According to GGA-PBEsol, FeCo₃PtNi₃ (space group P4̄m2) (+1.6% strain along [001], no Poisson relaxation) has an average nearest-neighbour interatomic distance of 2.488 angstrom, a shortest center-to-vertex distance in the Pt coordination polyhedron of 2.527 angstrom and a largest Pt–ligand distance in the first coordination shell of 2.559 angstrom.
According to PET-OMAD-S (machine-learned potential), KCu2BN2 (space group I4/mmm) has a ΔE_f of 0.00 eV atom⁻¹.
According to GGA-PBE, Ag₉InSnSb (space group P4mm) ([110] axis strained uniaxially by +1.6%) has a cell volume per atom of 19.5 A^3/atom.
At the GGA-PBEsol level, CrGaF₅ (space group Immm) (+4.5% (010) biaxial strain) shows an a-axis length of 3.917 angstrom, a unit cell dimension b of 6.129 angstrom, a c of 7.987 angstrom, a calculated density of 3.754 g/cm³, an average nearest-neighbour interatomic distance of 1.934 angstrom and a shortest center-to-vertex distance in the Ga coordination polyhedron of 1.865 angstrom.
At the HSE level, InAlPSb (space group Pmm2) shows a calculated band gap E_g of 0.80 eV.
At the GGA-PBE level, Hf₂N₂O (space group Cm) shows a CBM effective mass of 1.26 mₑ.
According to GGA-PBE, CoPdNi₂Ge₄ (space group Pm) (-2.4% (001) biaxial strain) has a DOS within ~0.2 eV of E_F of 0.336 states/eV per atom.
At the r²SCAN level, PbCdSSe (space group P4/mmm) shows a calculated band gap E_g of 0.00 eV.
At the rev-vdW-DF2 level, Sn₂TeSe (space group P4/mmm) shows a cell volume per atom of 30.0 A^3/atom.
According to PBE0@PBE, Ge₄SSe₂Te (space group Pm) has a calculated direct gap E_g,dir of 1.771 eV.
At the GGA-PBEsol level, HgZnTe₂ (space group P3m1) (+1.5% strain along [0001], no Poisson relaxation) shows a lowest optical phonon frequency at Γ (imaginary shown as negative) of 24.10 cm⁻¹.
According to GGA-PBE, a free-standing 2D crystal of SnCuO₂ (in-plane uniaxial ε = -1.2%, ⊥ shortest lattice translation) has an average nearest-neighbour interatomic distance of 2.022 angstrom, an out-of-plane distance between the outermost atoms of 1.552 angstrom, a shortest center-to-vertex distance in the O coordination polyhedron of 1.938 angstrom, a largest O–ligand distance in the first coordination shell of 1.965 angstrom and a lateral strain ε_lat (in-plane) of 0.604 %.
According to revPBE, α-NiS (space group P63/mmc) (on the lattice of NiAs) has a DOS within ~0.2 eV of E_F of 0.864 states/eV per atom, a mean carrier speed at the Fermi energy of 3.103 10⁵ m/s and a largest atomic spin magnetic moment of 0.000 μB. As measured, unstrained NiS (nickel arsenide structure, P63/mmc) has an ordered moment of 1.7 μB (for Ni, low-temperature antiferromagnetic phase).
At the revPBE+D3(BJ) level, BaB₆ (space group Pm3̄m) (+1.5% (111) biaxial strain) shows an E(ε) − E(0) of 5.082 meV per atom and an average in-plane stress (tensile positive) of 4.900 GPa.
At the PW91 level, Heusler MnPd₂Ge shows a net magnetization of 1.01 μB per atom. Experimentally, it has a saturation moment per atom of 0.8 μB (L2_1, additional phase present).
According to GGA-PBEsol, a free-standing 2D crystal of C (biaxially strained in plane by +0.8%) (remark: without LO-TO splitting) has a highest-frequency Γ mode without LO–TO splitting of 1542 cm⁻¹.
According to r²SCAN, HgO (space group P6₃mc) (remark: doubtful: it relaxed to a cell whose proportions differ from the given one's by over 8%) has a cell volume per atom of 17.1 A^3/atom. In experiments on HgO (Imm2), the volume is 16.13 Å³/atom (diffraction).
According to revPBE, MnTa (space group Pmmn) (remark: not the ground state) has a DOS within ~0.4 eV of E_F of 1.232 states/eV per atom, a spin polarization near E_F of -14.23 % and a largest atomic spin magnetic moment of 2.545 μB.
According to GGA-PBE, CaAl₂Si₂ (space group P3̄m1) has a calculated band gap E_g of 0.00 eV. When it is measured, the band gap is 0 eV (CaAl2Si2 type, a metal, no gap).
According to PET-OMat-S (machine-learned potential), SnP (space group P6₃/mmc) (relaxed from the NiAs structure type) has a total energy with respect to the I4mm structure of 88.24 meV per atom.
According to GGA-PBEsol, BaFe2P2Cl2 (space group C2/m) has a calculated density of 4.535 g/cm³, an average nearest-neighbour interatomic distance of 2.322 angstrom, an a-axis length of 9.925 angstrom, a unit cell dimension b of 5.042 angstrom, a c of 7.202 angstrom and an angle β between the conventional lattice vectors a and c of 129.1 deg.
At the HSE03 level, Al₂ZrO₅ (space group Cmcm) (+1% (001) biaxial strain) shows a calculated band gap E_g of 6.16 eV.
According to r²SCAN, CsCoSn₃O₈ (space group Cm) has a largest atomic spin magnetic moment of 3.070 μB.
According to r²SCAN, SnSi₃C₂Ge₂ (space group Pm) (at 15 GPa) has a DOS within ~0.2 eV of E_F of 0.177 states/eV per atom.